DFT results

MgHgBr4 (space group P-4m2)
functional: PBE+D3(BJ)
mean high-frequency relative permittivity: 3.812
n∞ (orientational average): 1.952
ne − no: -0.098

In3Ga2AlP6 (space group C222)
functional: DFT-PBEsol
remark: doubtful
mean high-frequency relative permittivity: 10.56
n∞ (orientational average): 3.250

LiCaP (space group P-62m), +2% biaxial strain in the (0001) plane
functional: DFT-PBEsol
remark: doubtful
mean high-frequency relative permittivity: 8.459
n∞ (orientational average): 2.908

wurtzite ZnSe, +1% biaxial strain in the (0001) plane
functional: DFT-PBEsol
remark: doubtful
mean high-frequency relative permittivity: 7.303
n∞ (orientational average): 2.702
expt.: unstrained ZnSe (phase not stated): electronic permittivity 5.9 (optical dielectric constant), refractive index 2.39 (single crystal, at 10600 nm, cubic)

zinc-blende CdS (space group F-43m), +3% biaxial strain in the (111) plane
functional: DFT-PBE
remark: doubtful
mean high-frequency relative permittivity: 6.552
n∞ (orientational average): 2.560
expt.: unstrained CdS (hawleyite, F-43m): refractive index 2.5 (at 589 nm); unstrained CdS (zincblende, F-43m): electronic permittivity 5.27

CsCaI2Br (space group Pmmm), +2% biaxial strain in the (001) plane, other dimensions held
functional: DFT-PBEsol
mean high-frequency relative permittivity: 3.434

chalcopyrite CuAlSe2, +3% biaxial strain in the (001) plane, other dimensions held
functional: DFT-PBEsol
remark: doubtful
mean high-frequency relative permittivity: 8.645
n∞ (orientational average): 2.940
expt.: unstrained CuAlSe2 (chalcopyrite, I-42d): electronic permittivity 6.3 (from refractive index squared), refractive index 2.6

BaTiO3 (space group Amm2), at 10 GPa
functional: DFT (LDA)
mean high-frequency relative permittivity: 6.721
n∞ (orientational average): 2.593
expt.: BaTiO3 (P4mm) at ambient pressure: electronic permittivity 5.4; BaTiO3 (orthorhombic, Amm2) at ambient pressure: refractive index 2.395 (at 589 nm, least principal value)

MgCdZnO3 (space group Cm)
functional: DFT-PBEsol
remark: doubtful
mean high-frequency relative permittivity: 4.988

Ba2ScTaO6 (space group P4/mmm)
functional: DFT-PBEsol
remark: doubtful
mean high-frequency relative permittivity: 5.165
n∞ (orientational average): 2.273

RbOH (space group P21/m)
functional: PBE+D3(BJ)
mean high-frequency relative permittivity: 2.484
n∞ (orientational average): 1.576

Na3TaSe4 (space group I-43m)
functional: DFT-PBEsol
mean high-frequency relative permittivity: 5.708
n∞ (orientational average): 2.389
ne − no: 0.000

zinc-blende ZnS (space group F-43m), at 1.5 GPa
functional: DFT-PBE
mean high-frequency relative permittivity: 5.981
n∞ (orientational average): 2.446
ne − no: 0.000
expt.: ZnS (F-43m) at ambient pressure: electronic permittivity 5.13; ZnS (wurtzite, P63mc) at ambient pressure: size of the birefringence 0.02; ZnS (zincblende, F-43m) at ambient pressure: refractive index 2.4 (300 K)

high-temperature LaBO3, +2% uniaxial strain along [001]
functional: DFT-PBE
mean high-frequency relative permittivity: 3.662
n∞ (orientational average): 1.914
expt.: unstrained LaBO3 (Pnma): refractive index 1.8 (powder, at 589 nm, least principal value, grain immersion in white light)

LiAlBr4 (space group P-4m2)
functional: PBE+D3(BJ)
remark: doubtful
mean high-frequency relative permittivity: 5.605
n∞ (orientational average): 2.368

InGaAlP3 (space group P3m1), on the lattice of InGaAlAs3
functional: DFT-PBEsol
remark: doubtful
mean high-frequency relative permittivity: 11.89
n∞ (orientational average): 3.448